{"compound": "Sr2EuSbO6", "space_group": "Fm-3m", "method": "DFT (r2SCAN)", "volume per atom [Å³ per atom]": 14.8}
{"compound": "TeSe2", "space_group": "C2", "method": "r²SCAN+rVV10", "volume per atom [Å³ per atom]": 28.8}
{"compound": "NiFe2Se3", "space_group": "No. 59", "method": "DFT-PBEsol", "volume per atom [Å³ per atom]": 18.0}
{"compound": "Cs2SbCl6", "space_group": "No. 12", "method": "DFT (r2SCAN)", "volume per atom [Å³ per atom]": 32.1}
{"compound": "bismuth platinate pyrochlore", "method": "r²SCAN+rVV10", "volume per atom [Å³ per atom]": 12.8, "experiment": "volume = 12.68 Å³/atom (diffraction)"}
{"compound": "PON (phosphorus oxynitride)", "space_group": "No. 76", "method": "DFT (r2SCAN)", "volume per atom [Å³ per atom]": 12.3}
{"compound": "Pb2CdWO6", "space_group": "C2", "method": "DFT (r2SCAN)", "volume per atom [Å³ per atom]": 14.1}
{"compound": "PbCu(OH)4", "space_group": "No. 1", "method": "DFT (r2SCAN)", "volume per atom [Å³ per atom]": 10.9}
{"compound": "CsLi2Ba2CaF9", "space_group": "No. 194", "method": "DFT (r2SCAN)", "volume per atom [Å³ per atom]": 14.6}
{"compound": "TiF3", "space_group": "Pm", "method": "r²SCAN+U", "volume per atom [Å³ per atom]": 11.0, "experiment": "TiF3 (R-3c): volume = 14.53 Å³/atom (diffraction)"}
{"compound": "NaFe2Pd6", "space_group": "No. 12", "method": "DFT (r2SCAN)", "volume per atom [Å³ per atom]": 14.9}
{"compound": "CaSiB3", "space_group": "No. 65", "method": "DFT (r2SCAN)", "volume per atom [Å³ per atom]": 12.9}
{"compound": "CuAuS4", "space_group": "No. 11", "method": "r²SCAN+rVV10", "volume per atom [Å³ per atom]": 19.1}
{"compound": "Li3TaS4", "space_group": "No. 31", "method": "r²SCAN+rVV10", "volume per atom [Å³ per atom]": 21.4}
{"compound": "Li2MnTiO4", "space_group": "C2", "method": "r²SCAN+U", "volume per atom [Å³ per atom]": 9.6}
{"compound": "HfNiSn (hafnium nickel tin)", "space_group": "No. 186", "system": "spin-restricted", "method": "DFT (r2SCAN)", "volume per atom [Å³ per atom]": 18.1, "experiment": "HfNiSn (F-43m): volume = 18.76 Å³/atom (diffraction)"}
{"compound": "SrMo2O7", "space_group": "Cmme", "method": "DFT (r2SCAN)", "volume per atom [Å³ per atom]": 17.4}
{"compound": "InOF (indium oxyfluoride)", "space_group": "No. 70", "method": "DFT (r2SCAN)", "volume per atom [Å³ per atom]": 13.2, "experiment": "volume = 12.48 Å³/atom (diffraction)"}
{"compound": "LaNi4Ga", "space_group": "No. 65", "method": "DFT (r2SCAN)", "volume per atom [Å³ per atom]": 14.6}
{"compound": "TiMo3Mn2B4", "space_group": "No. 38", "method": "DFT (r2SCAN)", "volume per atom [Å³ per atom]": 10.7}
{"compound": "ReMn2CuH6", "space_group": "No. 225", "method": "r²SCAN+rVV10", "volume per atom [Å³ per atom]": 8.0}
{"compound": "CoCl2 (cobalt dichloride)", "space_group": "No. 227", "method": "r²SCAN+U", "volume per atom [Å³ per atom]": 21.5, "experiment": "CoCl2 (R-3m): volume = 21.09 Å³/atom (diffraction)"}
{"compound": "BaS2O7 (barium pyrosulfate)", "space_group": "No. 44", "method": "hybrid DFT (HSE06)", "volume per atom [Å³ per atom]": 17.7}
{"compound": "Li4FeO5", "space_group": "No. 2", "method": "r²SCAN+U", "volume per atom [Å³ per atom]": 8.3}